Simulation summary

Within r²SCAN+rVV10, ordered Sc0.8In0.2N [Immm] is found to have a calculated E_gap of 0.99 eV. Within PBEsol+D3, the (11-20) surface of GaAlN2 [P3m1] (6.3 Å film) is found to have a calculated direct band gap of 2.320 eV. As measured, ZnWO4 (P2/c) has a = 4.693, b = 5.721, c = 4.928 Å (diffraction, on the paper's own axes) and a density of 7.87 g/cm³. zinc tungstate [P2/c] was studied in GGA-PBEsol, where its a-axis lattice constant equals 4.671 Å, its length of lattice vector b equals 5.718 Å, its length of lattice vector c equals 4.927 Å, its crystallographic density D_x equals 7.905 g/cc, its average nearest-neighbor distance equals 1.881 Å and its angle between the a and c axes of the conventional cell equals 90.61 deg. Within PET-OMat-S (machine-learned potential), SnGeSiN4 [P2_1/m] is found to have a Voigt–Reuss–Hill shear modulus of 69.20 GPa, a Hill Young's modulus E_H of 182.1 GPa, a ν_H of 0.316, a Vickers hardness predicted by an empirical model of 10.45 GPa, a longitudinal wave velocity of the polycrystalline aggregate of 7.240 km/s and a v_t (polycrystal) of 3.756 km/s. A neutral Zn vacancy in MgZnO2 [P3m1] (36-atom cell) was studied in BLYP, where its net spin magnetic moment per cell equals 2 μ_B and its maximum site-projected spin moment equals 0.288 μ_B. Au substituting for Cd (site 3 of 4) in Cd6SSe5 [R3] (1 in 12) was studied in r2SCAN meta-GGA, where its a-axis lattice constant equals 7.421 Å, its length of lattice vector c equals 21.13 Å, its average bond length at the dopant site (4 nearest neighbors) equals 2.585 Å and its lattice volume change on a per-atom basis equals -0.893 %. Ta substituting for V (site 2 of 2) in V3CrO8 [Cmmm] (1 in 6) was studied in vdW-DF-cx (remark: doubtful: it includes the strain energy of another functional's geometry), where its substitution energy equals -1.58 eV. Within GGA-PBEsol, Ni4HfZrSi4 [Cmmm] is found to have a DOS near E_F (about ±0.4 eV) of 0.545 states/eV per atom. ordered MoVSe0.5Te3.5 [P3m1] was studied in rVV10, where its DOS near E_F (about ±0.4 eV) equals 0.400 states/eV per atom, its spin polarization ratio near the Fermi energy equals -8.99 % and its maximum site-projected spin moment equals 0.945 μ_B. The point defect V_W⁰ in WGeSi [C2/m] (36-atom supercell) was studied in GGA-PBEsol, where its DOS near E_F (about ±0.4 eV) equals 0.185 states/eV per atom. Within SevenNet-0 (machine-learned potential), Hf2TiCN2 [P3m1] is found to have a Voigt–Reuss–Hill shear modulus of 117.3 GPa, a Hill Young's modulus E_H of 304.2 GPa, an elastic stiffness constant C11 of 396.2 GPa, an elastic stiffness constant C12 of 168.2 GPa, an elastic stiffness constant C13 of 182.6 GPa and an elastic stiffness constant C33 of 377.9 GPa. Within HSE06@PBE, a free-standing 2D crystal of ordered WS0.5Se1.5 [C2/m] (2L) is found to have a calculated direct band gap of 1.959 eV. The point defect Al_Sn (next to 3 Ge and 1 Si) in Sn3Ge5Si4 [P3m1] (with 16.7% aluminum) was studied in r2SCAN meta-GGA, where its a-axis lattice constant equals 4.061 Å, its length of lattice vector c equals 20.38 Å, its average bond length at the dopant site (4 nearest neighbors) equals 2.503 Å and its lattice volume change on a per-atom basis equals -1.774 %. Within GGA-PBE, TiWCu2 intermetallic [P4mm] is found to have a crystallographic density D_x of 10.44 g/cc, an average nearest-neighbor distance of 2.625 Å, a mean nearest-neighbour (NN) distance of titanium for a coordination number of 14 of 2.850 Å and a mean nearest-neighbour (NN) distance of tungsten for a coordination number of 14 of 2.845 Å. Within SevenNet-l3i5+D3(BJ) (machine-learned potential), the point defect V_Sn⁰ (site 2 of 3) in ordered Sn0.75Ge0.25O2 [Pmmm] (24-atom supercell, elemental reference states) is found to have a defect formation energy of 12.23 eV. Within GGA-PBEsol, Ga substituting for Ge in alpha-cristobalite GeO2 [P41212] (12.5% Ga) is found to have an a-axis lattice constant of 5.008 Å, a length of lattice vector c of 7.138 Å, an average bond length at the dopant site (4 nearest neighbors) of 1.836 Å and a lattice volume change on a per-atom basis of 1.492 %. hcp germanium(0001) surface [P6_3/mmc] (7.5 Å thin film) was studied in GGA-PBEsol, where its average nearest-neighbor distance equals 2.913 Å, its z_max − z_min of the slab's atomic positions equals 4.887 Å and its closest atom–atom distance equals 2.913 Å. NaCl-type tin selenide(001) surface (11.9 Å thin film) was studied in PET-MAD-S 1.6 (machine-learned potential), where its γ_surf equals 0.12 J/m2. The point defect Ba_K (10-fold site) in potassium mercury phosphide (K4HgP2) [R-3m] (on 1 of 16 sublattice sites) was studied in GGA-PBEsol (remark: doubtful), where its substitution energy equals -0.43 eV. The (001) surface of YP [Fm-3m] (5.6 Å film) was studied in PET-OMat-S (machine-learned potential), where its γ_surf equals 0.71 J/m2. Within GGA-PBEsol, Bi substituting for Se (next to 1 Cd and 3 Hg) in CdHgSe2 [Pmn21] (25% Bi) is found to have a calculated energy separation between the highest filled and lowest empty states of 0.000 eV. potassium chromium disulfide(11-20) surface [R-3m] (3.6 Å thin film) was studied in GGA-PBE, where its work function Φ equals 3.00 eV. When the (110) surface of W (Im-3m) is measured, the work function is 5.25 eV (bcc, (110) face, thermionic emission). Within GGA-PBE, body-centered cubic tungsten(110) surface (13.4 Å thin film) is found to have a work function Φ of 4.81 eV. A (100)-oriented surface of AlMo intermetallic [Cmmm] (9.9 Å thin film) was studied in GGA-PBE, where its γ_surf equals 2.18 J/m2.